SnReS3Se [C2/m]; r2SCAN+D3(BJ); mean Re-site bond distance (CN = 6) 2.434 Å
ordered In0.125Ga0.625Al0.25P0.25As0.75 [Fmm2]; DFT-r2SCAN; lattice parameter a 8.021 Å; lattice parameter b 8.022 Å; lattice parameter c 22.67 Å; ρ 4.686 g/cc; mean NN distance 2.438 Å; d_min(Ga–first shell) 2.406 Å
RhNiP [P4/nmm]; RPA@r2SCAN (remark: doubtful: it includes the strain energy of another functional's geometry); enthalpy of formation -0.6 eV per atom
Ru6PtPd [Fm-3m], on the lattice of Fe6PtPd; DFT-HSE06; average DOS within approximately ±0.2 eV of the Fermi level 0.692 states/eV per atom
La2P [I4/mmm], -1.5% biaxial strain in the (001) plane; DFT-PBEsol; average volume per atom 26 Å³/atom
MgZrCoIn [P4222]; DFT-PBEsol; average volume per atom 18 Å³/atom
KSbF6 (potassium hexafluoroantimonate(V)) [Fm-3m], +1.5% uniaxial strain along [001]; GW (G₀W₀@PBE); calculated minimum direct band gap 10.45 eV
PdCu2Al3 [P4/mmm], +0.8% biaxial strain in the (001) plane; DFT (LDA); average DOS within approximately ±0.2 eV of the Fermi level 0.253 states/eV per atom
U2Fe2Sn [P4/mbm]; PBEsol+SOC; average DOS within approximately ±0.2 eV of the Fermi level 1.310 states/eV per atom
CaNi2As2 [P4/nmm]; DFT-r2SCAN (remark: doubtful); average DOS within approximately ±0.2 eV of the Fermi level 0.583 states/eV per atom
Hf3AuN [Pm-3m], +1% biaxial strain in the (110) plane; DFT-r2SCAN; calculated band-gap energy 0.0 eV
MnAl6Si2 [P-62m]; PBEsol+DMFT; largest persistent d-electron local moment in the paramagnet 0.332 μ_B; highest instantaneous on-site magnetic moment of the d electrons 1.875 μ_B; quasiparticle mass enhancement 1/Z 1.213
BiOCl (bismuthyl chloride), 2D form; HSE06@PBE; calculated band-gap energy 3.7 eV
MoPd7 [I4/mmm]; OFR2; average DOS within approximately ±0.2 eV of the Fermi level 0.923 states/eV per atom
In3AlP3As [P3m1], -1.5% biaxial strain in the (0001) plane; DD-r2SCANH; calculated band-gap energy 1.5 eV
Ge3Bi6SbAs2 [C2/m]; vdW-DF2; average volume per atom 32 Å³/atom
CaTaNbCo3 [I4/mmm]; PBEsol+DMFT; largest persistent d-electron local moment in the paramagnet 0.721 μ_B; highest instantaneous on-site magnetic moment of the d electrons 1.742 μ_B; quasiparticle mass enhancement 1/Z 1.698
ScV2O6 [C2/m]; BEEF-vdW; highest spin moment of any atom 0.506 μ_B
C10H2I2O2S2 [P21/c]; MS-PBEl; calculated minimum direct band gap 1.206 eV
ordered Hf0.5Zr1.5MoSi2 [Cm]; PET-OMat-S (machine-learned potential); average volume per atom 17 Å³/atom
ScInGa2S6 [Imm2]; DFT-HSE06; average volume per atom 22 Å³/atom
ordered CaS0.8Se0.2 [C2/m]; DFT-HSE06; enthalpy of formation -2.3 eV per atom
rutile NbO2 [P42/mnm]; rev-vdW-DF2; average volume per atom 12 Å³/atom; vs observed: NbO2 (I41/a): volume 11.68 Å³/atom (diffraction)
DyAgCu3Au [R3m]; DFT-r2SCAN (remark: doubtful: it includes the strain energy of another functional's geometry); enthalpy of formation -0.3 eV per atom
ordered Co2AlSi1.5Ge0.5 [Cm], at 10 GPa; optPBE-vdW; average volume per atom 12 Å³/atom
Zn7S5SeTe [R3m]; MACE-MPA-0 (machine-learned potential) (remark: without LO-TO splitting); highest optical phonon frequency at Γ 261 cm^-1
Ba3Mg6Pt3Ag2Au [Fmm2], -1.5% biaxial strain in the (010) plane; DFT-PBEsol; energy relative to the unstrained structure 2.988 meV/atom; direction-averaged in-plane stress σip (positive for tension) -1.403 GPa
PdF2-type NiF2 [Pa-3]; DFT-HSE06; calculated band-gap energy 5.8 eV; vs observed: NiF2 (P42/mnm): band gap 9.0 eV
Ru3Ni [Pmm2]; DFT-PBEsol; average DOS within approximately ±0.2 eV of the Fermi level 1.000 states/eV per atom; Fermi velocity averaged over the Fermi surface 3.567 10⁵ m/s; G_VRH 152.7 GPa; Young's modulus (Voigt–Reuss–Hill average) 394.9 GPa; ν_VRH 0.293; isotropic aggregate VP 6.636 km s⁻¹
Ca2YSbO6 [Fm-3m]; mBJ; onset of the high-absorption region (α ≥ 10/μm) 5.877 eV; R at 589 nm 8.433 %; refractive index at 589 nm 1.818; k (589 nm) 0.000; refractive index at 193 nm 2.662; k (193 nm) 0.731
Ca2PtRhSi2 [P21/m], +1.5% biaxial strain in the (001) plane; DFT (LDA); average DOS within approximately ±0.4 eV of the Fermi level 0.580 states/eV per atom
ReSSe [P3m1]; rev-vdW-DF2; bulk elastic modulus 41 GPa